Hf5Sc2N3 [R-3m] | PET-MAD-S 1.6 (machine-learned potential) | lowest Γ-point phonon frequency excluding acoustic modes (imaginary reported as negative) 36.49 1/cm
LaI₃, two-dimensional crystal | DFT (r2SCAN) | conduction-band effective mass 1.50 m₀
Sr₄Ru₂CoNiSi₄ [No. 1] | DFT (r2SCAN) | E_form -0.56 eV atom⁻¹
tetragonal scheelite BiVO₄, -0.8% biaxial strain parallel to (001) | SevenNet-l3i5 (machine-learned potential) | mean atomic volume 13.1 Å^3/atom; vs experimental value: unstrained BiVO4 (Pbcn): volume 13.44 Å³/atom (diffraction)